Computed values

According to HSE06 hybrid DFT, Na4PbO4 [P-1] has a calculated band gap Eg of 2.82 eV.
According to r2SCAN meta-GGA, Sc4GeTe3 [P2/c] has a calculated band gap Eg of 0.00 eV.
According to r2SCAN meta-GGA, Tm5Co2Au [I4/mcm] (remark: 4f levels left out) has a calculated band gap Eg of 0.00 eV.
At the HSE06 hybrid DFT level, Hg2In2Te [R-3m] shows a calculated band gap Eg of 0.00 eV.
At the r2SCANh level, In2MoO6 [P42/mnm] shows a calculated band gap Eg of 2.18 eV.
At the HSE06 hybrid DFT level, ordered Ba0.4Sr0.6Nb2O6 [P1] shows a calculated band gap Eg of 3.62 eV. In the lab, Ba0.4Sr0.6Nb2O6 (tetragonal tungsten bronze, P4bm) shows a band gap of 3.35 eV (ceramic, UV-visible absorption).
At the r2SCAN meta-GGA level, LiNd4AgO8 [Cmmm] (remark: 4f levels left out) shows a calculated band gap Eg of 1.21 eV.
According to r2SCAN+rVV10, CdIn2GeN4 [I-42m] has a calculated band gap Eg of 0.43 eV.
According to HSE06 hybrid DFT, GaCrO3 [R-3] has a calculated band gap Eg of 5.08 eV.
At the HSE06 hybrid DFT level, Sr3MgGeN4 [Pnna] shows a calculated band gap Eg of 2.58 eV.
At the r2SCAN meta-GGA level, Li2VF6 [P42/mnm] shows a calculated band gap Eg of 0.88 eV.
At the HSEsol level, ordered NaIn0.5Al0.5Te2 [I-4] shows a calculated band gap Eg of 2.57 eV.
At the r2SCAN+rVV10 level, Cs2NaTbCl6 [Fm-3m] (remark: 4f levels left out) shows a calculated band gap Eg of 5.66 eV. In experiments on Cs2NaTbCl6 (Fm-3m), the optical gap is 5.08 eV (nanostructure, UV-vis absorption).
According to HSE06 hybrid DFT, SrSn2O3 [Pnma] has a calculated band gap Eg of 1.45 eV.
According to r2SCAN meta-GGA, Y2BeAlBO7 [P21] has a calculated band gap Eg of 5.73 eV.
According to G0W0 with spin-orbit coupling, BeGeN2 [Pna21] has a calculated band gap Eg of 5.60 eV. Experimentally, BeGeN2 (Pmc21) has a band gap of 4.9 eV (powder, diffuse reflectance).
According to TASK, Cu2BeGeS4 [I-42m] has a calculated band gap Eg of 0.98 eV.
At the r2SCANh level, ordered Mg0.5Hg0.5Se [Pmn21] shows a calculated band gap Eg of 1.37 eV.
At the HSE06 hybrid DFT level, cotunnite-type SrH2 [Pnma] shows a calculated band gap Eg of 4.13 eV.
At the TASK level, AgSc5S8 [F-43m] shows a calculated band gap Eg of 2.17 eV.
At the HSE06 hybrid DFT level, ordered Cd0.125Zn0.875O [P3m1] shows a calculated band gap Eg of 2.22 eV.
According to r2SCAN0, MgGaF5 [C2/c] has a calculated band gap Eg of 9.65 eV.
At the HSE06 hybrid DFT level, Cu2ZnSiTe2S2 [C2] shows a calculated band gap Eg of 1.78 eV.
According to HSE06 hybrid DFT, WO3 [P4/nmm] has a calculated band gap Eg of 1.76 eV. Experimentally, WO3 (phase not stated) has a band gap of 2.7 eV (indirect, approximate).